Calculated properties

[LAK] Mg3Cd2ZnSe6 (Cm) (remark: doubtful: it includes the strain energy of another functional's geometry): formation energy = -1.12 eV/atom
[DFT (r2SCAN)] monoclinic ordered FeTe1.5S0.5 (No. 6) (remark: doubtful: it includes the strain energy of another functional's geometry): energy of mixing from FeTe2 and FeS2 in the Pnnm structure = 101.3 meV/atom
[MACE-MPA-0 (machine-learned potential)] rhombohedral AuAgIn (No. 160): formation energy = -0.03 eV/atom
[HSE06@PBE] orthorhombic silver nitrite (AgNO2) (No. 44), two-dimensional (2D) nanosheet, 1 layer: electron affinity = 4.71 eV
[optB86b-vdW] tetragonal scheelite BVO, (001) slab, 8.7 Å film: electron affinity = 5.36 eV
[DFT (r2SCAN)] orthorhombic NbRuCuAl (No. 47), neutral ruthenium-site vacancy (V_Ru), 32-atom cell, from the pure elements: formation energy = 1.91 eV
[PBE+D3(BJ)] monoclinic ordered InSe0.75S0.25 (No. 8), two-dimensional (2D) nanosheet, 1 layer: formation energy = -0.44 eV/atom
[DFT (PBE)] tetragonal silicon carbide (SiC) (No. 119), under +1% of biaxial strain in the (001) plane: lattice constant a = 3.133 Å, lattice constant c = 4.357 Å
[DFT (PBE)] rhombohedral ordered Cs0.5Rb0.5O3Cl (No. 160), neutral chlorine-site vacancy (V_Cl) (site 1 of 2), 30-atom cell: mean outward shift of the defect site's first shell of neighbours = -0.461 Å, largest shift of a host atom = 1.352 Å
[DFT (PBEsol)] triclinic Hf2ZrSnO8 (No. 1): shear modulus (Hill average) = 87.24 GPa, Young's modulus (Hill average) = 230.1 GPa, highest zone-centre vibration of the computed cell = 757.3 cm⁻¹, Poisson's ratio (Hill average) = 0.319, longitudinal speed of sound in a polycrystal = 6.284 km/s, transverse speed of sound in a polycrystal = 3.242 km/s
[PET-OMat-S (machine-learned potential)] trigonal ordered In0.5Ga0.5N (No. 156), scandium on the indium site (Sc_In), 1 in 9: substitution energy = -3.45 eV
[DFT (LDA)] rock-salt indium(III) nitride, neutral indium-site vacancy (V_In), 32-atom cell, N-rich (remark: doubtful: it includes the strain energy of another functional's geometry): formation energy = 3.87 eV
[DFT (PBEsol)] HfTa2NbC4 (P-1): volume = 11.2 Å³/atom
[DFT (PBEsol)] rhombohedral AlBNSb (No. 160), (11-20) slab, 8.5 Å film: mean distance to the nearest neighbour = 1.785 Å, distance between the film's outermost nuclei = 7.821 Å, shortest distance between two atoms = 1.413 Å
[DFT (PBE)] monoclinic ordered YInSc2Al0.5Ga1.5N6 (No. 5): density = 5.822 g/cm³, mean distance to the nearest neighbour = 2.162 Å, lattice constant a = 10.59 Å, lattice constant b = 9.557 Å, lattice constant c = 5.644 Å, β of the conventional cell = 98.22 °
[AM05] cuprite (copper(I) oxide), (111) slab, 7.3 Å film: ionization energy = 4.91 eV; vs measured: ionisation energy 5.78 eV ((111) face, 90 K, 6 eV laser photoemission)
[DFT (PBE)] hexagonal MgGa2P2 (No. 194): lattice constant a = 3.767 Å, lattice constant c = 16.02 Å
[MACE-MPA-0 (machine-learned potential)] orthorhombic FeNiB (No. 46), neutral boron-site vacancy (V_B), 24-atom cell, from the pure elements: formation energy = 1.11 eV
[DFT (r2SCAN)] hexagonal ThHg2 (No. 194), (11-20) slab, 7.2 Å film: density of states within about 0.4 eV of the Fermi level = 0.984 states/eV per atom
[PBEsol+D3] triclinic silicon dioxide (SiO2) (No. 1) (remark: doubtful: it includes the strain energy of another functional's geometry): formation energy = -2.66 eV/atom; vs measured: SiO2 (alpha quartz, P3121): formation enthalpy -910.7 kJ/mol (single crystal, 298.15 K)
[DFT (PBE)] rhombohedral VWCN (No. 160), (11-20) slab, 6.1 Å film: density of states within about 0.2 eV of the Fermi level = 0.497 states/eV per atom
[PET-OMAD-S (machine-learned potential)] orthorhombic Cu2BiSbS4 (No. 31): volume = 20.6 Å³/atom
[MEAM (force field)] monoclinic Mn2Fe2Co (No. 8): bulk modulus = 167 GPa
[DFT (PBE)] C40 NbSi2 (P6422), (0001) surface, 6.6 Å film (remark: doubtful: it includes the strain energy of another functional's geometry): surface energy = 2.23 J/m2
[DFT (PBEsol)] rhombohedral PtAuIn4 (No. 166), neutral gold on the platinum site (Au_Pt), 24-atom cell: mean outward shift of the defect site's first shell of neighbours = 0.051 Å, largest shift of a host atom = 0.052 Å
[DFT (PBE)] monoclinic ordered Ga0.75Al0.25N (No. 12): mean distance from Ga to its 6 nearest neighbours = 2.123 Å
[HSE06@PBE] Hf4ZrSe10 (C2/m): calculated band gap = 1.23 eV
[HSE06@PBE] phosphorus (P), two-dimensional (2D) nanosheet: ionization energy = 6.66 eV
[DFT (LDA)] tetragonal Ca4In2N (No. 141), neutral nitrogen-site vacancy (V_N), 28-atom cell: density of states within about 0.4 eV of the Fermi level = 0.358 states/eV per atom
[DFT (PBE)] rhombohedral InBP2 (No. 160), (11-20) slab, 3.6 Å film: electron affinity = 4.06 eV
[DFT (PBEsol)] monoclinic ordered Sn0.25Ge0.125Si0.625 (No. 8), aluminum on the silicon site (Al_Si) (site 1 of 3), 20% Al: lattice constant a = 8.270 Å, lattice constant b = 8.267 Å, lattice constant c = 5.648 Å, mean distance from the doped site to its 4 nearest neighbours = 2.529 Å, change in volume per atom = 1.900 %
[DFT (PBEsol)] HfPtGe2 (Pmn21), (100) surface, 5.7 Å film: work function = 4.45 eV